Simulation summary

With PBEsol, we obtain for CaSnBi2O8 (calcium tin bismuth oxide) (space group #44) a configurational energy (Cmmm ordering taken as zero) of 39.79 meV atom⁻¹.
Calculations on Sr2Cu2O5 (strontium copper oxide) (space group #55) with r2SCAN yield an a-axis lattice constant of 5.478 angstrom, a b-axis lattice constant of 10.88 angstrom, a cell length c of 3.703 angstrom, a density of 5.750 g/cm³, a mean nearest-neighbour distance of 2.022 angstrom and a shortest O nearest-neighbour distance of 1.839 angstrom. Experimentally, it has a = 5.424, b = 10.837, c = 3.731 Å (powder X-ray diffraction, on the paper's own axes).
Calculations on intermetallic ScTiCo2 (space group #123) with PBEsol yield a density of electronic states g(E) within roughly 0.2 eV on either side of the Fermi level of 0.722 states/eV per atom, a mean magnitude of the group velocity on the Fermi surface of 3.126 10⁵ m/s, a spin polarisation in the vicinity of the Fermi level of 12.23 % and a largest atomic spin magnetic moment of 0.620 Bohr magnetons.
Calculations on C6H16B2Cl4N2 (space group #2) (+1.5% (001) biaxial strain) with r²SCAN+D3(BJ) (remark: doubtful) yield a harmonic mean of the directional hole effective masses of 3.630 m_0.
Calculations on intermetallic Ag9InSn2 (space group #187) (+3% (0001) biaxial strain) with PBEsol yield a density of electronic states g(E) within roughly 0.4 eV on either side of the Fermi level of 0.310 states/eV per atom and an average in-plane stress (σxx + σyy)/2 (tensile > 0) of 3.556 GPa.
Calculations on tetrapalladium sulfide (space group #114) with PBEsol+DMFT yield a largest screened d-shell local moment in the paramagnetic phase of 0.031 Bohr magnetons, a largest equal-time local magnetic moment of any d shell of 0.711 Bohr magnetons and a mass enhancement factor of 1.084.
With r2SCAN, we obtain for intermetallic Ga5Al3Bi8 (space group #160) a density of 6.789 g/cm³, a mean nearest-neighbour distance of 2.751 angstrom, an a-axis lattice constant of 4.505 angstrom, a cell length c of 87.71 angstrom and a mean bond length between the Bi site and its 4 nearest neighbours of 2.753 angstrom.
With r2SCAN, we obtain for intermetallic Ca4Mn3Zn (space group #25) a density of 2.926 g/cm³, a mean nearest-neighbour distance of 2.951 angstrom, an a-axis lattice constant of 4.073 angstrom, a b-axis lattice constant of 4.601 angstrom, a cell length c of 11.83 angstrom and a mean bond length between the Mn site and its 2 nearest neighbours of 2.727 angstrom.
Calculations on C6H5NO3 (space group P21/m) (at 1 GPa) with CAM-B3LYP yield a calculated Eg^dir of 6.953 eV.
Calculations on Ca2BiInS5 (space group Cmc21) (at 2 GPa) with PBEsol yield an electron band mass of 0.27 m_0.
With r2SCAN, we obtain for MoN (space group P63/mmc) an a-axis lattice constant of 2.850 angstrom, a cell length c of 11.41 angstrom, a density of 9.103 g/cm³, a mean nearest-neighbour distance of 2.159 angstrom and a shortest Mo nearest-neighbor distance of 2.140 angstrom. Measurements on MoN (hexagonal) find a density of 9.2 g/cm³ (298 K).
Calculations on Zr2Nb2C3 (zirconium niobium carbide) (space group #12) with LDA yield a density of electronic states g(E) within roughly 0.2 eV on either side of the Fermi level of 0.313 states/eV per atom.
With PBEsol, we obtain for LaAsO3 (space group #160) a C33 of 33.88 GPa, a C44 of 12.47 GPa, an isotropic Poisson ratio (VRH) of 0.389, a polycrystalline P-wave velocity of 3.965 km/s, an isotropic aggregate VS of 1.692 km/s and a Debye temperature derived from elastic moduli of 210.0 K.
Calculations on RuAgP (space group F-43m) with HSE06 yield a density of electronic states g(E) within roughly 0.2 eV on either side of the Fermi level of 0.406 states/eV per atom and a mean magnitude of the group velocity on the Fermi surface of 7.421 10⁵ m/s.
With r2SCAN, we obtain for bromellite (beryllia) ([1-100] axis strained by -3.6%, remaining dimensions unchanged) a harmonic mean of the directional hole effective masses of 1.093 m_0, an energy relative to the unstrained structure of 13.87 meV atom⁻¹ and a stress along the uniaxial loading direction (positive for tension) of -17.68 GPa.
Calculations on Ca3YNP2 (space group #71) (under uniaxial strain of -0.75% in the [001] direction) with GW (G0W0 from HSE06) yield a calculated VBM–CBM gap of 1.70 eV.
Calculations on intermetallic MnFe3Co3 (space group #42) (under uniaxial strain of -1.2% in the [010] direction) with r2SCAN yield an a-axis lattice constant of 2.872 angstrom, a b-axis lattice constant of 4.011 angstrom, a cell length c of 28.14 angstrom, a density of 8.179 g/cm³, a mean nearest-neighbour distance of 2.448 angstrom and a shortest Co nearest-neighbour distance of 2.436 angstrom.
With rVV10, we obtain for InSbS2 (space group #160) a harmonic mean of the directional hole effective masses of 0.287 m_0.
Calculations on CuPdCo2O4 (copper palladium cobalt oxide) (space group #10) with r2SCAN yield a reflectivity at 589 nm of 38.01 %, an optical extinction coefficient at a wavelength of 589 nm of 1.848 and an optical constant n at 193 nm of 1.738.
Calculations on SnSi3C2Ge2 (space group #8) (at 1.5 GPa) with r2SCAN yield an a-axis lattice constant of 11.25 angstrom, a b-axis lattice constant of 3.159 angstrom, a cell length c of 7.202 angstrom, a density of 4.881 g/cm³ and a mean nearest-neighbour distance of 2.069 angstrom.
With DD-r²SCANH, we obtain for C14H16Cl2N2O6 (space group P-1) (+2.4% biaxial strain in the (100) plane, other dimensions held) a calculated VBM–CBM gap of 4.25 eV.
With HSE06+D3, we obtain for CH2As4 (space group #1) a calculated Eg^dir of 1.959 eV and a harmonic mean of the directional hole effective masses of 0.990 m_0.
Calculations on intermetallic TiNi2Al (space group #225) with HSEsol yield a density of electronic states g(E) within roughly 0.2 eV on either side of the Fermi level of 0.614 states/eV per atom and a mean magnitude of the group velocity on the Fermi surface of 3.869 10⁵ m/s.
Calculations on Sr2UCdO6 (strontium uranium cadmium oxide) (space group #225) with SCAN+rVV10 yield a cell volume per atom of 15.4 A^3/atom.
With DSH, we obtain for LiYbTe2 (lithium ytterbium telluride) (space group #227) (remark: 4f levels left out) a calculated VBM–CBM gap of 1.73 eV.
Calculations on intermetallic Cd7Cu (space group #69) with PET-OMat-S (machine-learned potential) yield a frequency of the lowest Γ-point optical mode (negative values denote imaginary frequencies) of 22.87 cm^-1.
With PBEsol, we obtain for TiVMo2O6 (titanium vanadium molybdenum oxide) (space group #146) (remark: doubtful) a total magnetic moment per atom of 0.09 μB per atom.
Calculations on LiMnZrS4 (lithium manganese zirconium sulfide) (space group #74) with PET-OMat-S (machine-learned potential) (remark: doubtful: it relaxed to a cell whose proportions differ from the given one's by over 8%) yield an incompressibility of 50 GPa.
Calculations on HfZrV4Mo2C6 (space group Pm) with r2SCAN yield a cell volume per atom of 11.3 A^3/atom.
Calculations on ErIrSi3 (erbium iridium silicide) (space group #107) with PET-OMat-S (machine-learned potential) yield an E_form of -0.76 eV per atom.
Calculations on LaSH (space group P-6m2) (at 6 GPa) with PBEsol+D3(BJ) yield a harmonic mean of the directional hole effective masses of 0.380 m_0.
With LC-ωPBE, we obtain for Ag6AsPO8 (space group #146) (-3% (10-10) biaxial strain) (remark: doubtful: the cells may differ in a second way, such as a distortion that only some of them made, so their differences needn't come from the stated change) a calculated VBM–CBM gap of 7.07 eV.